| Formula | Space group | Case | expt. | Method | Remark | Result |
|---|---|---|---|---|---|---|
| AlBiO₃ | Pmm2 | under 12 GPa pressure | - | DFT (PBE) | doubtful | c-axis length 5.176 Å |
| TiZrCaSrO₆ | I4̄ | uniaxially strained by +1% along [100] | - | DFT (LDA) | - | c-axis length 7.971 Å; crystal density 5.004 g/cm3; mean nearest-neighbor separation 2.056 Å; distance from titanium to the closest atom in its first coordination shell 1.934 Å; longest Ti–neighbour distance in the first coordination sphere 1.946 Å; mean lateral strain ε_lat -0.252 % |
| CaCu5-type Co₅Y | - | ε_biax = -0.5% in the (101̄0) plane | unstrained Co5Y (hexagonal, P6/mmm): density 7.59 g/cm³; unstrained Co5Y (P6/mmm): a = 4.914, c = 3.982 Å (diffraction) | DFT (PBE) | - | c-axis length 3.925 Å; crystal density 7.760 g/cm3; mean nearest-neighbor separation 2.489 Å; distance from yttrium to the closest atom in its first coordination shell 2.834 Å; longest Y–neighbour distance in the first coordination sphere 3.150 Å; out-of-plane strain ε_⊥ for the (101̄0) orientation 0.572 % |
| Zr₂SSeTe₂ | P3m1 | - | - | PBE+D3(BJ) | doubtful | c-axis length 25.07 Å |
| Mg2SSe | R-3m | +2.4% biaxial strain in the (11-20) plane | - | DFT (PBEsol) | - | c-axis length 18.87 Å; crystal density 3.407 g/cm3; mean nearest-neighbor separation 2.655 Å; distance from magnesium to the closest atom in its first coordination shell 2.635 Å; longest Mg–neighbour distance in the first coordination sphere 2.750 Å; out-of-plane strain ε_⊥ for the (112̄0) orientation -1.254 % |
| Li3Al2 | R-3m | +3.6% biaxial strain in the (11-20) plane | unstrained Li3Al2 (R-3m): a = 4.482, c = 14.18 Å (powder X-ray diffraction) | DFT (r2SCAN) | doubtful | c-axis length 14.63 Å |
| GeSiO₄ | I4̄ | ε_biax = -2.4% in the (110) plane | - | DFT (r2SCAN) | - | c-axis length 7.280 Å; crystal density 3.083 g/cm3; mean nearest-neighbor separation 1.640 Å; distance from silicon to the closest atom in its first coordination shell 1.620 Å; longest Si–neighbour distance in the first coordination sphere 1.621 Å; out-of-plane strain ε_⊥ for the (110) orientation 1.193 % |
| SiGe | P6̄m2 | ε_biax = -1% in the (101̄0) plane | - | DFT (r2SCAN) | - | c-axis length 6.388 Å; crystal density 3.987 g/cm3; mean nearest-neighbor separation 2.365 Å; distance from silicon to the closest atom in its first coordination shell 2.347 Å; longest Si–neighbour distance in the first coordination sphere 2.392 Å; out-of-plane strain ε_⊥ for the (101̄0) orientation 0.407 % |
| chalcopyrite silver gallium diselenide | I4̄2d | uniaxially strained by -1.6% along [100] | unstrained AgGaSe2 (chalcopyrite, I-42d): a = 5.985, c = 10.9 Å (298 K), density 5.84 g/cm³ (X-ray) | DFT (PBEsol) | - | c-axis length 11.23 Å; crystal density 5.711 g/cm3; mean nearest-neighbor separation 2.475 Å; distance from gallium to the closest atom in its first coordination shell 2.434 Å; longest Ga–neighbour distance in the first coordination sphere 2.437 Å; mean lateral strain ε_lat 0.667 % |
| Sr4MoFe3O12 | P4/mmm | +1.5% uniaxial strain along [100] | - | DFT (PBEsol) | - | c-axis length 7.623 Å; crystal density 5.808 g/cm3; mean nearest-neighbor separation 2.058 Å; distance from molybdenum to the closest atom in its first coordination shell 1.908 Å; longest Mo–neighbour distance in the first coordination sphere 1.914 Å; mean lateral strain ε_lat -0.403 % |
| NbZrN₂ | P4/mmm | uniaxially strained by -0.75% along [100] | - | DFT (PBE) | - | c-axis length 4.519 Å; crystal density 7.719 g/cm3; mean nearest-neighbor separation 2.247 Å; distance from niobium to the closest atom in its first coordination shell 2.247 Å; longest Nb–neighbour distance in the first coordination sphere 2.260 Å; mean lateral strain ε_lat 0.229 % |
| ZnHgSeTe | R3m | ε_biax = -1% in the (101̄0) plane | - | DFT (PBEsol) | - | c-axis length 21.12 Å; crystal density 6.983 g/cm3; mean nearest-neighbor separation 2.582 Å; distance from selenium to the closest atom in its first coordination shell 2.547 Å; longest Se–neighbour distance in the first coordination sphere 2.619 Å; out-of-plane strain ε_⊥ for the (101̄0) orientation 1.115 % |
| GaTlSeTe | R3m | - | - | r²SCAN+D3(BJ) | doubtful | c-axis length 25.00 Å |
| NbRu3O8 | R-3 | -1.2% uniaxial strain along [1-100] | - | DFT (PBE) | - | c-axis length 8.572 Å; crystal density 7.279 g/cm3; mean nearest-neighbor separation 2.009 Å; distance from niobium to the closest atom in its first coordination shell 2.023 Å; longest Nb–neighbour distance in the first coordination sphere 2.037 Å; mean lateral strain ε_lat 0.383 % |
| Zr₂CN | P4/mmm | uniaxially strained by +1.5% along [100] | - | DFT (PBEsol) | - | c-axis length 4.598 Å; crystal density 7.003 g/cm3; mean nearest-neighbor separation 2.299 Å; distance from zirconium to the closest atom in its first coordination shell 2.299 Å; longest Zr–neighbour distance in the first coordination sphere 2.319 Å; mean lateral strain ε_lat -0.332 % |
| Cu₃PTe₄ | I4̄2m | ε_biax = +1% in the (100) plane | - | DFT (r2SCAN) | - | c-axis length 11.77 Å; crystal density 5.891 g/cm3; mean nearest-neighbor separation 2.548 Å; distance from tellurium to the closest atom in its first coordination shell 2.538 Å; longest Te–neighbour distance in the first coordination sphere 2.587 Å; out-of-plane strain ε_⊥ for the (100) orientation -1.189 % |
| scheelite-type hafnium germanate | - | uniaxially strained by +1.5% along [110] | unstrained HfGeO4 (I41/a): a = 4.862, c = 10.497 Å | DFT (PBE) | - | c-axis length 10.60 Å; crystal density 8.154 g/cm3; mean nearest-neighbor separation 1.855 Å; distance from hafnium to the closest atom in its first coordination shell 2.136 Å; longest Hf–neighbour distance in the first coordination sphere 2.280 Å; mean lateral strain ε_lat -0.500 % |
| CaCN2 | R-3m | -2.4% uniaxial strain along [11-20] | unstrained CaCN2 (R-3m): a = 3.701, c = 14.714 Å (diffraction); unstrained CaCN2 (trigonal, R-3m): density 2.29 g/cm³ (293 K) | DFT (PBE) | - | c-axis length 14.94 Å; crystal density 2.267 g/cm3; mean nearest-neighbor separation 1.543 Å; distance from carbon to the closest atom in its first coordination shell 1.236 Å; longest C–neighbour distance in the first coordination sphere 1.236 Å; mean lateral strain ε_lat 0.555 % |
| Mg₆S₅Se | P3m1 | ε_biax = +1% in the (101̄0) plane | - | DFT (PBEsol) | - | c-axis length 19.84 Å; crystal density 2.285 g/cm3; mean nearest-neighbor separation 2.463 Å; distance from selenium to the closest atom in its first coordination shell 2.528 Å; longest Se–neighbour distance in the first coordination sphere 2.585 Å; out-of-plane strain ε_⊥ for the (101̄0) orientation -1.070 % |
| lead zirconate titanate 50/50 (Pb₂ZrTiO₆) | Amm2 | ε_biax = -0.75% in the (001) plane | - | DFT (PBE) | doubtful | c-axis length 9.217 Å |
| vanadium(IV) oxide(R) | - | ε_biax = -0.8% in the (100) plane | unstrained VO2 (C4 (rutile type), P42/mnm): density 4.65 g/cm³; unstrained VO2 (rutile, P42/mnm): a = 4.53, c = 2.869 Å (high-temperature tetragonal phase) | DFT (PBEsol) | - | c-axis length 2.784 Å; crystal density 4.793 g/cm3; mean nearest-neighbor separation 1.902 Å; distance from oxygen to the closest atom in its first coordination shell 1.902 Å; longest O–neighbour distance in the first coordination sphere 1.917 Å; out-of-plane strain ε_⊥ for the (100) orientation 0.968 % |
| Ga₂Sc₂Li | P4/mbm | ε_biax = +1.2% in the (100) plane | - | DFT (r2SCAN) | - | c-axis length 4.159 Å; crystal density 4.026 g/cm3; mean nearest-neighbor separation 2.717 Å; distance from scandium to the closest atom in its first coordination shell 2.834 Å; longest Sc–neighbour distance in the first coordination sphere 3.637 Å; out-of-plane strain ε_⊥ for the (100) orientation -1.078 % |
| TiZrN₂ | P4/mmm | ε_biax = +2.25% in the (100) plane | - | DFT (PBEsol) | - | c-axis length 4.493 Å; crystal density 6.296 g/cm3; mean nearest-neighbor separation 2.215 Å; distance from zirconium to the closest atom in its first coordination shell 2.215 Å; longest Zr–neighbour distance in the first coordination sphere 2.246 Å; out-of-plane strain ε_⊥ for the (100) orientation -1.419 % |
| Ba₂CsAsCl₂ | P6̄m2 | uniaxially strained by +2.25% along [112̄0] | - | DFT (PBE) | - | c-axis length 12.60 Å; crystal density 3.825 g/cm3; mean nearest-neighbor separation 3.376 Å; distance from cesium to the closest atom in its first coordination shell 3.511 Å; longest Cs–neighbour distance in the first coordination sphere 3.514 Å; mean lateral strain ε_lat -0.636 % |